Calculated properties

At the r2SCAN+rVV10 level, tetragonal lithium barium telluride LiBaTe2 (space group P4/nmm) shows a volume of 31.4 Å³ per atom. According to GGA-PBEsol, hexagonal scandium niobium arsenide Sc3NbAs4 (space group P63/mmc) has a density of 5.75 g/cm³, an energy above competing phases of 58 meV/atom and a states at Fermi level of 0.07 per eV per atom. At the r2SCAN+D4 level, rhombohedral Sb2Te3 (space group R-3m) shows a volume of 33.1 Å³ per atom. Experimentally, it has a volume of 31.24 Å³/atom (diffraction). At the r²SCAN level, the (100) surface plane of orthorhombic Gd-Fe-Ni compound GdFeNi4 (space group Cmmm) shows a work function of 3.87 eV. At the r²SCAN level, cubic BaLaVMoO6 (space group F-43m) shows a chroma C* of 16, a lightness L* of 51, a redness a* of 9, a yellowness b* of 14, a least plasma energy over polarisations of 1.21 eV and a ratio of the second-greatest to the greatest of the three principal plasma energies of 0.28. According to r²SCAN, Co3AlO6 (space group I41/amd) has a formation energy of -1.76 eV per atom. According to HSE, cubic K3Ba4AgHf4Ta4O24 (space group P-43m) has a calculated band gap of 4.35 eV. According to r2SCAN+rVV10, Na2AuBi (space group Cmcm) has a bulk modulus of 28 GPa. According to r²SCAN, rhombohedral Ca7Si16O39 (space group R3) (remark: without LO-TO splitting) has a highest zone-center phonon frequency of 1248 cm⁻¹. According to HSEsol, trigonal gallium molybdenum selenide Ga3Mo4Se11 (space group P321) has a net magnetic moment of 0.00 μB per atom. At the r²SCAN level, Fe3Pd5 (space group Cmmm) shows a formation energy of -0.13 eV per atom. At the r²SCAN level, orthorhombic magnesium niobium cobalt antimonide MgNb2Co3Sb3 (space group Imm2) shows a volume of 17.5 Å³ per atom. At the r²SCAN level, tetragonal zinc gallium oxide ZnGa2O4 (space group P4122) shows a formation energy of -1.97 eV per atom. At the r²SCAN level, tetragonal HgCdSbP3 (space group P41) shows a calculated band gap of 0.58 eV. At the r²SCAN level, the (0001) surface plane of trigonal strontium iron oxide SrFe4O7 (space group P312) shows a surface energy of 1.07 J/m². According to r²SCAN, triclinic yttrium molybdenum oxide Y2Mo3O12 (space group P-1) (temperature: 300) has a lattice thermal conductivity along c at 300 K by the Boltzmann equation in r2SCAN of 1.70 W/(m K). At the r2SCAN, from the elastic constants level, orthorhombic indium selenide In4Se3 (space group Pnnm) shows a longitudinal sound speed of a polycrystal of 2.93 km/s, a shear sound speed of a polycrystal of 1.68 km/s and a Debye temperature from the elastic constants of 180 K. In experiments on it, the longitudinal speed of sound is 3.15 km/s (polycrystal, ultrasonic measurement), the transverse speed of sound is 1.81 km/s (polycrystal, ultrasonic measurement) and the Debye temperature is 198 K (from elastic constants, ultrasonic pulse-echo). At the r2SCAN+rVV10 level, the (103) surface plane of tetragonal strontium zinc antimonide SrZn2Sb2 (space group P4/nmm) shows a surface energy of 0.61 J/m². At the r2SCANh level, BaAu2SiTe4 (space group I222) shows a volume of 33.8 Å³ per atom. At the GGA-PBEsol level, cubic V3Cr3GeSi (space group Ia-3) shows a volume of 12.0 Å³ per atom. At the r²SCAN level, the (105) surface plane of tetragonal strontium yttrium oxide Sr3YO4 (space group I4/mmm) shows a work function of 2.90 eV. At the phonons at Γ and the response to a field (r2SCAN+rVV10) level, cubic In4AsP3 (space group P-43m) shows a static permittivity, as AMSET was given it of 13.1 and a polar phonon's effective energy of 39 meV. At the r2SCAN's bands fitted to HSE06's (with spin-orbit coupling) level, AcAs (space group Fm-3m) (temperature: 300, bands: hse06, carriers: electrons, doping: 19) shows a band gap of the bands used, in HSE06 with spin-orbit coupling of 0.26 eV. At the r2SCAN+U level, cubic Ni2SiO4 (space group Fd-3m) shows a bulk modulus of 224 GPa. Experiment gives Ni2SiO4 (Fd-3m) a bulk modulus of 214 GPa (spinel (γ), 298 K, isothermal, K0' set to 4.0, X-ray diffraction). At the r²SCAN level, the (110) surface plane of tetragonal Cs-Sn-Bi compound CsSnBi (space group P-4m2) shows a surface energy of 0.16 J/m². At the Boltzmann equation in r2SCAN level, monoclinic Cd2Te3O8 (space group C2/c) (temperature: 300) shows a mean lattice thermal conductivity at 300 K by the Boltzmann equation in r2SCAN of 1.32 W/(m K), a lattice thermal conductivity in its worst direction at 300 K by the Boltzmann equation in r2SCAN of 0.99 W/(m K), a ratio of the best direction's lattice thermal conductivity to the worst's at 300 K by the Boltzmann equation in r2SCAN of 1.93, a mean width of the phonons, as a share of their frequency, at 300 K by the Boltzmann equation in r2SCAN of 4.47 % and a share of the lattice thermal conductivity that is tunnelling between modes at 300 K by the Boltzmann equation in r2SCAN of 25.51 %. At the r2SCAN+rVV10 with the gap of HSE06, with independent particles level, cubic lithium silver antimonide Li2AgSb (space group F-43m) shows a film's extinction coefficient k at 365 nm of 2.27 and a film's refractive index n at 365 nm of 4.18. At the r²SCAN level, orthorhombic Pt-Sn compound PtSn4 (space group Ccce) shows a bulk modulus of 70 GPa. At the r2SCAN+rVV10 level, In3BrCl3 (space group R3c) shows a formation energy of -0.92 eV per atom. At the HSE level, FeN (space group P63mc) shows a frequency of the strongest Raman line in HSE06 of 530 cm⁻¹, a scattering efficiency of the strongest Raman line above 50 cm⁻¹ in HSE06 of 3040.5 10⁻⁹ per cm and steradian, a scattering efficiency of all the Raman lines above 50 cm⁻¹, longitudinal ones aside, in HSE06 of 5273.9 10⁻⁹ per cm and steradian, a share of the strongest Raman line in the spectrum's area, in HSE06 of 58 % and a highest vibration at Γ, without the longitudinal shift, in HSE06 of 635 cm⁻¹. According to Boltzmann equation in r2SCAN, Ba2YAg5S6 (space group C2/m) has a mean lattice thermal conductivity at 300 K by the Boltzmann equation in r2SCAN of 0.63 W/(m K), a lattice thermal conductivity in its worst direction at 300 K by the Boltzmann equation in r2SCAN of 0.43 W/(m K), a ratio of the best direction's lattice thermal conductivity to the worst's at 300 K by the Boltzmann equation in r2SCAN of 1.83, a mean width of the phonons, as a share of their frequency, at 300 K by the Boltzmann equation in r2SCAN of 7.70 % and a share of the lattice thermal conductivity that is tunnelling between modes at 300 K by the Boltzmann equation in r2SCAN of 30.50 %. At the r²SCAN level, orthorhombic platinum hafnium oxide Pt2HfO6 (space group Pmn21) shows a lattice thermal conductivity in its best direction at 300 K by the Boltzmann equation in r2SCAN of 45.44 W/(m K) and a ratio of the lattice thermal conductivity to the linear expansion at 300 K in r2SCAN of 7.71 MW/m.